{"compound": "SnTiO₄", "space_group": "Cmmm, #65", "method": "LDA", "enthalpy of formation [eV/atom]": -2.61}
{"compound": "B2 AuMg", "system": "Zn on the Au site (ZnAu), substituted fraction x = 1/16", "method": "r²SCAN", "DOS near EF (about ±0.4 eV) [states/eV per atom]": 0.275}
{"compound": "PtCoSi₂", "space_group": "Pmc2₁, #26", "method": "PBEsol", "DOS near EF (about ±0.2 eV) [states/eV per atom]": 0.230}
{"compound": "Ti₂N₂O", "space_group": "Cmc2₁, #36", "method": "PBEsol", "static k value": 11.7}
{"compound": "manganese monoselenide", "space_group": "P-3m1, #164", "method": "PBE", "maximum local spin moment [μ_B]": 4.323}
{"compound": "RhCo (1 1 0) surface", "space_group": "P4/mmm, #123", "system": "film 3.8 angstroms in thickness", "method": "PBE", "remark": "doubtful", "work function Φ [eV]": 4.86}
{"compound": "BiSn", "system": "thin film exposing the (001) face, approximately 10 Å thick", "method": "PBE", "calculated band gap [eV]": 0.00}
{"compound": "NiFe₂ (1 1 0) surface", "space_group": "Cmme, #67", "system": "film 3.5 angstroms in thickness", "method": "LDA", "remark": "doubtful: it includes the strain energy of another functional's geometry", "surface formation energy [J m-2]": 3.31}
{"compound": "Ag₇Ca₂ (0 0 1) surface", "space_group": "Cmcm, #63", "system": "film 14.3 angstroms in thickness", "method": "PET-OMat-S (machine-learned potential)", "surface formation energy [J m-2]": 0.69}
{"compound": "InSb₃Se₃Te₃", "system": "neutral Te-on-Se antisite (TeSe) (site 1 of 3) in a sheet, periodic cell with 20 atoms", "method": "PBEsol", "remark": "doubtful", "IP [eV]": 5.34}
{"compound": "InAl₃Sb₄", "space_group": "P-43m, #215", "system": "neutral H interstitial defect (Hᵢ), periodic cell with 32 atoms", "method": "PBEsol", "displacement d_max of the most displaced host atom [angstrom]": 0.963}
{"compound": "AlGa₂SbAs₂ (11-20) surface", "space_group": "P3m1, #156", "system": "film 6.2 angstroms in thickness", "method": "PBEsol", "remark": "doubtful: the gap is so narrow that the bands may be crossed or inverted", "calculated band gap [eV]": 0.09}
{"compound": "orthorhombic perovskite strontium tin oxide", "space_group": "Pnma, #62", "method": "rigid-ion Morse (force field)", "average volume per atom [Å³ per atom]": 13.4, "measured": "volume = 13.07 Å³/atom (diffraction)"}
{"compound": "Al₈In₂P₅Sb₂As₃", "space_group": "Cm, #8", "method": "rSCAN", "remark": "doubtful: it includes the strain energy of another functional's geometry", "enthalpy of formation [eV/atom]": -0.53}
{"compound": "MnP-type iridium monosilicide (1 0 0) surface", "system": "film 8.4 angstroms in thickness", "method": "PET-OMAD-S (machine-learned potential)", "surface formation energy [J m-2]": 2.77}
{"compound": "indium monoarsenide", "system": "thin film exposing the (110) face, thickness ~11 Å, Sb replacing the outermost As atoms", "method": "HSE06", "CBM depth below vacuum [eV]": 3.83}
{"compound": "rock-salt AlAs", "space_group": "Fm-3m", "system": "(001) surface, 8.0 Å film", "method": "PBE", "DOS near EF (about ±0.2 eV) [states/eV per atom]": 0.543}
{"compound": "boron nitride", "space_group": "P-6m2, #187", "system": "isolated sheet, 3-layer", "method": "rev-vdW-DF2", "IP [eV]": 5.96}
{"compound": "β-manganese(II) pyrovanadate (1 1 0) surface", "space_group": "C2/m, #12", "system": "film 15.3 angstroms in thickness", "method": "r²SCAN", "maximum local spin moment [μ_B]": 4.443}
{"compound": "Ru3AlSi2", "space_group": "P-3m1", "method": "PBEsol", "remark": "doubtful", "DOS near EF (about ±0.4 eV) [states/eV per atom]": 0.280, "direction-averaged Drude plasma frequency [eV]": 5.870, "bare in-plane plasma frequency ωp,ab [eV]": 5.883, "c-axis unscreened plasma energy [eV]": 5.843}
{"compound": "AlTi₂N", "space_group": "Cmcm, #63", "system": "neutral Ti-site vacancy (VTi), (10-10) biaxial strain ε = -0.5% (indexed on the ordered crystal's axes), 32 atoms per cell", "method": "PBE", "DOS near EF (about ±0.4 eV) [states/eV per atom]": 0.432}
{"compound": "Al₄CuRu (1 0 0) surface", "space_group": "P4/nmm, #129", "system": "film 6.2 angstroms in thickness", "method": "PBE", "work function Φ [eV]": 4.32}
{"compound": "FeB-type hafnium monosilicide (0 1 0) surface", "space_group": "Pnma, #62", "system": "film 3.8 angstroms in thickness", "method": "PBE", "surface formation energy [J m-2]": 1.91}
{"compound": "WSiC2", "space_group": "P63mc", "system": "(10-10) surface, 10.8 Å film", "method": "PBE", "average nearest-neighbor distance [angstrom]": 1.900, "distance between the top and bottom atomic planes of the slab [angstrom]": 10.12, "minimum interatomic distance [angstrom]": 1.810}